When LaPtGe (space group P-62m) is calculated with r²SCAN, the volume per atom is 22.3 Å^3/atom.

When CdKAs (space group P6_3/mmc, no. 194) is calculated with DD-RSH-CAM with spin-orbit coupling, the calculated band-gap energy is 0.53 eV.

When GaScBeS4 (space group Pnma, no. 62) is calculated with r2SCANh, the calculated minimum direct band gap is 2.49 eV, the density ρ is 3.07 g/cm3 and the energy above the lowest-energy combination of other phases is 29 meV per atom.

When IrPS (space group Pca21) (species: O2, start: crystal) is calculated with r²SCAN, the energy released on O2 uptake is 4.48 eV per molecule and the gravimetric O2 uptake in the first step is 15.7 %.

We ran GGA-PBE on CsNdTe2 (space group R-3m) and found that its volume per atom is 42.4 Å^3/atom. In experiments on it, the volume is 40.78 Å³/atom (diffraction).

We ran r2SCAN+rVV10 on 6R-PbI2 and found that its density ρ is 5.99 g/cm3 and its cohesive energy is 2.73 eV atom⁻¹. Experiment gives PbI2 (P-3m1) a cohesive energy of 1.97 eV per atom. Experiment gives PbI2 (hexagonal, layered, P-3m1) a density of 6.2 g/cm³.

We ran r²SCAN on CdMn6O8 (space group Fm-3m) and found that its site magnetic moment (max.) is 3.99 μ_B, its magnetic polarization J is 0.66 T, its spin polarization ratio at the Fermi energy (absolute value) is 35 % and its energetic preference for ferromagnetism over the lowest-lying alternative ordering is -50 meV per magnetic atom.

We ran r2SCAN+rVV10 on t-NbLaO4 and found that its volume per atom is 14.0 Å^3/atom. When NbLaO4 (C2/c) is measured, the volume is 13.95 Å³/atom (diffraction).

When WMgPb2O6 (space group Pnnm, no. 58) is calculated with r²SCAN, the E_f is -2.09 eV atom⁻¹.

We ran r²SCAN on RuMnSrP2 (space group P4/mmm, no. 123) and found that its net magnetic moment μ is 0.00 Bohr magnetons per atom.

We ran r2SCAN+rVV10 on K4TiMn2As4 (space group I-42m) and found that its volume per atom is 26.9 Å^3/atom.

When Bi2CsO3I (space group R3m, no. 160) is calculated with r2SCANh, the calculated minimum direct band gap is 4.27 eV, the density ρ is 5.51 g/cm3 and the energy above the lowest-energy combination of other phases is 70 meV per atom.

We ran r²SCAN on AlBe4Mn (space group F-43m, no. 216) and found that its volume per atom is 9.6 Å^3/atom.

When RbCu3O4 (space group P4/mmm) is calculated with r²SCAN, the density ρ is 4.39 g/cm3, the energy above the lowest-energy combination of other phases is 39 meV per atom and the cohesive energy is 3.89 eV atom⁻¹.

We ran HSE on OsBaRb2O6 (space group R-3, no. 148) and found that its volume per atom is 17.6 Å^3/atom.

We ran r2SCAN+U on MoScO3 (space group R3c, no. 161) and found that its energetic preference for ferromagnetism over the lowest-lying alternative ordering is -38 meV per magnetic atom.

When ThSc2SrO6 (space group Pmn2_1, no. 31) is calculated with r²SCAN, the density ρ is 6.35 g/cm3 and the cohesive energy is 7.06 eV atom⁻¹.

We ran r²SCAN on YScNiAl2 (space group C2/m) and found that its density ρ is 4.15 g/cm3, its cohesive energy is 4.50 eV atom⁻¹ and its DOS at E_F is 0.77 per eV per atom.

We ran GGA-PBEsol on LiBO2 (space group P2_1/c, no. 14) and found that its PBEsol orientation-averaged coefficient of linear thermal expansion α at 300 K in the full quasiharmonic approximation is 17.3 10⁻⁶/K and its degree of compensation of positive thermal expansion by NTE modes at T = 300 K, calculated with PBEsol is 5 %.

When BiPb2PdSr (space group I4mm, no. 107) is calculated with r²SCAN, the calculated band-gap energy is 0.00 eV.

When hexagonal CoMnSi is calculated with GGA-PBE, the net magnetic moment μ is 0.00 Bohr magnetons per atom.

When SnRa2Na4As4 (space group P6_1, no. 169) is calculated with r2SCAN+rVV10, the density ρ is 4.67 g/cm3 and the cohesive energy is 2.89 eV atom⁻¹.

When FeCl3 (space group R-3c, no. 167) is calculated with r2SCAN+rVV10, the E_f is -1.10 eV atom⁻¹. In the lab, FeCl3 (R-3) shows a formation enthalpy of -399.49 kJ/mol (298.15 K).

We ran HSE on Ba2MgBiSb (space group Cmc21) and found that its calculated band-gap energy is 1.08 eV.

We ran r²SCAN on Al2DyGe2 (space group P-3m1, no. 164) and found that its E_f is -0.49 eV atom⁻¹.

We ran r²SCAN on RuBiSr2O6 (space group C2/m, no. 12) and found that its density ρ is 6.75 g/cm3, its energy above the lowest-energy combination of other phases is 35 meV per atom and its cohesive energy is 4.95 eV atom⁻¹.

When Pt3S2Cl2 (space group Immm, no. 71) is calculated with r2SCAN+D4, the volume per atom is 20.4 Å^3/atom.

We ran GGA-PBE on Zn2NpSi2 (space group I4/mmm, no. 139) and found that its calculated band-gap energy is 0.00 eV.

We ran r²SCAN on PtKP (space group P2_13, no. 198) and found that its density ρ is 6.54 g/cm3, its energy above the lowest-energy combination of other phases is -84 meV per atom, its cohesive energy is 4.06 eV atom⁻¹ and its DOS at E_F is 0.19 per eV per atom.

We ran GGA-PBE on ZrSc2O4S (space group P6_3/mmc, no. 194) and found that its E_f is -3.14 eV atom⁻¹.

When HgSrO2 (space group P6_3/mmc, no. 194) is calculated with GGA-PBE, the density ρ is 6.36 g/cm3 and the cohesive energy is 3.72 eV atom⁻¹.

When MoWOBr3Cl4 (space group P1, no. 1) is calculated with r2SCAN+rVV10, the density ρ is 3.88 g/cm3 and the cohesive energy is 3.81 eV atom⁻¹.